Simulation summary

* In2PAs (No. 115), (001) biaxial strain, ε = +0.75%: DFT-LDA lowest optical phonon at the zone centre (negative if imaginary) 57.12 cm⁻¹
* Mg3GaAlO6 (R3m), +0.5% uniaxial strain along [0001]: r2SCAN meta-GGA mean transverse strain -0.119 %
* Al2AsP (No. 115): DFT (PBE) volume 22.4 Å³ per atom
* WMo5 (No. 12), (100) biaxial strain, ε = +2%: MACE-MPA-0 (machine-learned potential) volume 16.0 Å³ per atom
* YAlO3 (R-3c), +2% biaxial strain in the (0001) plane: DFT (PBE) energy relative to the unstrained cell 11.81 meV/atom, mean in-plane stress, positive in tension 8.896 GPa
* RbTlF4 (No. 127): DFT (PBE) density 4.974 g/cm³, mean distance to the nearest neighbour 2.348 Å, lattice constant a 5.964 Å, lattice constant c 6.867 Å, mean distance from the Tl site to its 6 nearest neighbours 2.194 Å; vs experiment: RbTlF4 (Pca21): density 5.77 g/cm³ (measured density)
* Pb2TiRuO6 (I4/m), +1.6% uniaxial strain along [001]: HSE06 hybrid DFT largest spin moment on one atom 1.144 μB
* SnS (No. 62), (010) biaxial strain, ε = -1.6%: DFT (PBEsol) calculated smallest direct gap 0.602 eV; vs experiment: unstrained SnS (orthorhombic puckered-layer (Pmcn), Pnma): smallest direct gap 1.28 eV (300 K, polarized reflection/transmission)
* Ba2MnSO6 (No. 225): PBE+U formation energy -2.26 eV per atom
* ScN (No. 186), constrained to the InN lattice: r2SCAN meta-GGA shear modulus (Hill average) 55.18 GPa, Young's modulus (Hill average) 141.0 GPa, elastic constant C11 193.6 GPa, elastic constant C12 82.12 GPa, elastic constant C13 70.64 GPa
* NiSnO2Cl2, two-dimensional crystal, +0.75% uniaxial strain along the shortest lattice vector: HSEsol largest spin moment on one atom 1.662 μB
* MgCd2Sn3O6 (No. 156): DFT (PBE) volume 17.7 Å³ per atom
* Zn5S3Se2 (R3m): Stillinger-Weber (force field) volume 21.0 Å³ per atom
* BaFeCoAs2 (No. 119): DFT (PBEsol) density of states within about 0.2 eV of the Fermi level 0.576 states/eV per atom
* TaNbSe5 (No. 107): DFT (PBEsol) volume 38.9 Å³ per atom
* marcasite-type RuSb2 (No. 58): r2SCAN meta-GGA (remark: without LO-TO splitting) highest zone-center phonon 244 cm⁻¹
* PtAu (No. 187): DFT (PBEsol) bulk modulus 231 GPa
* Mg2GeSiN4 (No. 7), uniaxial strain ∥ [001]: -0.75%: SevenNet-l3i5 (machine-learned potential) volume 11.4 Å³ per atom
* Ni4GeSi3 (No. 146), under +3.6% shear between [11-20] and [0001]: DFT (PBEsol) density of states within about 0.2 eV of the Fermi level 0.344 states/eV per atom, energy relative to the unstrained cell 1.672 meV/atom, shear stress 1.183 GPa
* AgIn2Bi2 (No. 107), constrained to the CuIn2Bi2 lattice: r2SCAN meta-GGA density of states within about 0.2 eV of the Fermi level 0.480 states/eV per atom
* MnFeCo6 (P4/mmm): SevenNet-l3i5 (machine-learned potential) elastic constant C44 144.2 GPa, Poisson's ratio (Hill average) 0.316, longitudinal speed of sound in a polycrystal 5.620 km/s, transverse speed of sound in a polycrystal 2.915 km/s, elastic Debye temperature 440.3 K
* BaCd3Se4 (No. 221): PET-OMat-S (machine-learned potential) volume 28.0 Å³ per atom
* VSnS4 (No. 65): DFT (PBE) density of states within about 0.2 eV of the Fermi level 0.366 states/eV per atom, spin polarisation near the Fermi level 68.09 %, largest spin moment on one atom 1.106 μB
* Pb2HfSnO6 (No. 123): DFT (PBE) volume 14.2 Å³ per atom
* CuO (No. 131), uniaxial strain ∥ [110]: -2%: DFT (PBE) mean transverse strain 0.896 %
* Al2CS (No. 160): GW (G0W0 from PBEsol) calculated smallest direct gap 2.733 eV
* elpasolite (K2NaAlF6), +1.5% biaxial (111) strain at constant perpendicular cell length: HSE06@PBE calculated band gap 8.87 eV
* YSi2TaO8 (No. 119): SevenNet-l3i5 (machine-learned potential) bulk modulus 207 GPa
* Ge6STe5 (P1), +1.5% biaxial strain in the (001) plane: SevenNet-0 (machine-learned potential) volume 28.5 Å³ per atom
* Zn2SmNd (Fm-3m): DFT-LDA calculated band gap 0.00 eV
* Al6P5As (No. 8): GFN1-xTB (tight binding) (remark: without LO-TO splitting) highest zone-center phonon 426 cm⁻¹
* Ga4P3As (No. 38), P = 1.5 GPa: GFN1-xTB (tight binding) volume 22.3 Å³ per atom